Simulation summary

ZnPt3Y2 (R-3m)
functional: HSE06
density of electronic states g(E) within roughly 0.2 eV on either side of the Fermi level: 0.375 states/eV per atom

Ti2PdN (R3m)
functional: PET-OMAD-S (machine-learned potential)
c44: 47.84 GPa
Poisson's ratio (Voigt–Reuss–Hill average): 0.326
polycrystalline P-wave velocity: 6.293 km/s
polycrystalline shear wave velocity: 3.195 km/s
Debye temperature from elastic wave velocities: 461.2 K

InPdHfMg (F-43m)
functional: HSE06
cell volume per atom: 19.1 Å^3/atom

IrNb (P4/mmm)
functional: BEEF-vdW
cell volume per atom: 16.1 Å^3/atom
observed: volume 15.67 Å³/atom (diffraction)

aluminium orthovanadate (C2/m)
functional: LDA+U
remark: doubtful
orientationally averaged effective hole mass (harmonic average): 4.103 mₑ

La3C2 (P-3m1)
functional: PBEsol
bulk modulus B: 38 GPa

AlGaAsSb (Pmm2)
functional: PBEsol
remark: doubtful: the gap is so narrow that the bands may be crossed or inverted
theoretical direct band gap: 0.261 eV

AuAsO4 (I-4)
functional: PET-MAD-S 1.6 (machine-learned potential)
bulk modulus B: 58 GPa

IrZrGe (P-62m)
functional: SCAN+rVV10
remark: doubtful: it includes the strain energy of another functional's geometry
E_f: -1.07 eV per atom

InScRbCsO4 (P2/m), in the CsRbTlInO4 lattice
functional: r2SCAN
remark: without LO-TO splitting
ω_max(Γ): 469 cm-1

AgRuSr2N (P4/mmm)
functional: HSE03
remark: without LO-TO splitting
ω_max(Γ): 700 cm-1

Cd3ZnSe4 (R3m), at 2 GPa
functional: PET-OMat-S+D3(BJ) (machine-learned potential)
cell volume per atom: 26.2 Å^3/atom